First-principles data

According to the Hubbard-I limit (on PBEsol, with multiplets scaled to measurement), garnet Li3Sm3Te2O12 has a valence of the f ion in the Hubbard-I limit of 3 and a valence-band-to-f charge-transfer energy in the Hubbard-I approximation of 4.4 eV.
According to the Hubbard-I limit (on PBEsol, with multiplets scaled to measurement), Pr2 Sn4 Zn1 (space group No. 62) has a valence of the f ion in the Hubbard-I limit of 3 and a valence-band-to-f charge-transfer energy in the Hubbard-I approximation of 2.2 eV.
At the the Hubbard-I limit (on PBEsol, with multiplets scaled to measurement) level, Hg3 Ho1 (space group No. 194) shows a valence of the f ion in the Hubbard-I limit of 3 and a valence-band-to-f charge-transfer energy in the Hubbard-I approximation of 1.7 eV.